DFT results

SOGGA predicts that Ga2AlBN4 (P-42m) (+1.5% biaxial strain in the (001) plane) has an atomic volume of 9.6 Å3/atom. r2SCAN+SOC predicts that CoSn2 (I4/mcm, no. 140) has an atomic volume of 18.0 Å3/atom. When CoSn2 (I4/mcm) is measured, the volume is 18.42 Å³/atom (diffraction).